Calculated properties

According to SevenNet-0 (machine-learned potential), Al<sub>2</sub>CoCu (space group Fm-3m, cubic) has an energy of formation of -0.4 eV per atom. According to DFT (r2SCAN), Al<sub>6</sub>VY (space group Cmmm, orthorhombic) (Amm2 configuration, 80% heteroatomic pairs) has a density of states within about 0.4 eV of the Fermi level of 0.360 states/eV per atom. According to DFT-PBEsol, LaLuAl2O6 (space group I-42m) (+3.6% uniaxial strain along [001], other dimensions held) has a calculated smallest direct gap of 3.513 eV. At the DFT (r2SCAN) level, fluorite-type cobalt disilicide (-3% (001) biaxial strain) shows a density of states within about 0.2 eV of the Fermi level of 0.323 states/eV per atom and a mean Fermi velocity of 7.699 10⁵ m/s. According to r2SCAN+D4, CsTe<sub>2</sub>O<sub>6</sub> (space group R-3m, rhombohedral) has an energy of formation of -1.3 eV per atom. At the PET-MAD-S 1.6 (machine-learned potential) level, Al<sub>2</sub>Ga<sub>3</sub>Sb<sub>5</sub> (space group R3m, rhombohedral) ((0001)-plane biaxial strain: +4.5%, cell clamped out of plane) shows an energy relative to the unstrained cell of 41.10 meV/atom and a mean in-plane stress, positive in tension of 4.622 GPa. At the DFT-PBE level, TiNb7 (space group P2/m) shows a density of states within about 0.2 eV of the Fermi level of 1.538 states/eV per atom. According to PBE+SOC, rubidium auride (space group Pm-3m, cubic) has a volume of 37 Å³ per atom. In experiments on it, the volume is 34.41 Å³/atom (293 K, diffraction). At the DFT-PBE level, HfAl<sub>2</sub>SrO<sub>6</sub> (space group P4/mmm, tetragonal) shows an energy of formation of -2.9 eV per atom. According to DFT-PBEsol, PbSn<sub>3</sub>SeS<sub>3</sub> (space group Pm-3m, cubic) has an energy relative to the P4/mmm order of -7.104 meV/atom. At the SCAN level, HgS2 (space group Pa-3) shows a volume of 22 Å³ per atom. At the DFT (r2SCAN) level, ZrSi5C6 (space group P3m1) shows a mean electron mass of 0.82 electron masses. According to PBE+U, Ga<sub>2</sub>Ni<sub>2</sub>In<sub>2</sub>O<sub>9</sub> (space group Pbam, orthorhombic) has a lattice constant a of 7.516 Å, a lattice constant b of 8.381 Å and a lattice constant c of 6.612 Å. At the DFT-PBE level, GaInSc<sub>2</sub>O<sub>6</sub> (space group R3, rhombohedral) (-1% (11-20) biaxial strain) shows a calculated band gap of 3.8 eV. According to DFT (LDA), PtVS<sub>2</sub>Se<sub>2</sub> (space group P-3m1, trigonal) has a net moment of 0.2 μB per atom. At the DFT-PBE level, cubic double perovskite MoZnSr<sub>2</sub>O<sub>6</sub> (at p = 4.5 GPa) (remark: doubtful) shows a hole mass (harmonic mean over directions) of 0.704 m_e. At the PBE+D3 level, SbIn<sub>2</sub>Bi<sub>3</sub> (space group P-6m2, hexagonal) shows a calculated band gap of 0.0 eV. At the MACE-MPA-0 (machine-learned potential) level, NaP<sub>2</sub>BiSe<sub>6</sub> (space group P2<sub>1</sub>, monoclinic) ((001)-plane biaxial strain: +1%, cell clamped out of plane) shows an energy relative to the unstrained cell of 0.632 meV/atom and a mean in-plane stress, positive in tension of 0.362 GPa. At the PET-OMAD-S (machine-learned potential) level, Ge<sub>3</sub>Si (space group Cm, monoclinic) shows a volume of 22 Å³ per atom. According to DFT-PBEsol, GaIn<sub>4</sub>ScN<sub>6</sub> (space group C2/m, monoclinic) has a lowest optical phonon at the zone centre (negative if imaginary) of 63.54 cm⁻¹. According to DFT-PBEsol, K2MoCl6 (space group Fm-3m) (+0.75% biaxial strain in the (111) plane) has a lattice constant a of 9.720 Å, a density of 2.798 g/cm³, a mean distance to the nearest neighbour of 2.600 Å, a shortest distance from Mo to its first shell of neighbours of 2.365 Å, a longest distance from Mo to its first shell of neighbours of 2.365 Å and a strain normal to the (111) plane of -0.494 %. As measured, unstrained K2MoCl6 (Fm-3m) has a = 9.85 Å (powder). According to DFT (LDA), CoRuMo<sub>4</sub> (space group R-3m, rhombohedral) (at p = 6 GPa) has a density of states within about 0.2 eV of the Fermi level of 1.271 states/eV per atom. According to DFT (LDA), Zn<sub>4</sub>CdMgS<sub>6</sub> (space group R3m, rhombohedral) (+1% (11-20) biaxial strain) has a mean electron mass of 0.17 electron masses. At the DFT-PBEsol level, hafnium silicate (space group F-43m, cubic) (remark: without LO-TO splitting) shows a top optical phonon of 1071 cm⁻¹. When HfSiO4 (I41/amd) is measured, the highest zone-centre phonon is 1022 cm⁻¹ (powder, Raman spectroscopy).